Within HSE12s, tetragonal SnLuO in P4/nmm, no. 129 is found to have a cell volume per atom of 19.4 Å^3/atom.
Within DFT (PBEsol), rhombohedral TiHf4C5 in R-3m, no. 166 is found to have a cell volume per atom of 11.8 Å^3/atom.
Ni5Si in P-62m was studied in PET-OMat-S (machine-learned potential), where its cell volume per atom equals 10.7 Å^3/atom.
Within OFR2, CsCl-type AlIr ([001] axis strained uniaxially by +0.75%) is found to have a cell volume per atom of 13.4 Å^3/atom.
Mn6Fe3Co2Ni in Cc was studied in MEAM (force field), where its cell volume per atom equals 11.8 Å^3/atom.
ScNbO4 in Cmmm (-1.6% uniaxial strain along [100]) was studied in DFT (PBEsol), where its cell volume per atom equals 11.6 Å^3/atom.
Within optB86b-vdW, rhombohedral Ge2STe in R3m, no. 160 (ε_biax = -0.75% in the (0001) plane) is found to have a cell volume per atom of 23.6 Å^3/atom.
SrAlGeH in P3m1 was studied in MS2, where its cell volume per atom equals 19.4 Å^3/atom.
As measured, Sn (I41/amd) at ambient pressure has a volume of 27.05 Å³/atom (diffraction). Within GFN1-xTB (tight binding), body-centered cubic Sn (pressurized to 3 GPa) is found to have a cell volume per atom of 19.3 Å^3/atom.
SiSn in P63mc was studied in DFT-LDA, where its cell volume per atom equals 26.7 Å^3/atom.
orthorhombic Al2CoLu in Cmcm, no. 63 was studied in DFT (r2SCAN), where its cell volume per atom equals 16.7 Å^3/atom.
tetragonal MoCe2O6 in I-42m, no. 121 was studied in PET-OMat-S (machine-learned potential), where its cell volume per atom equals 16.1 Å^3/atom.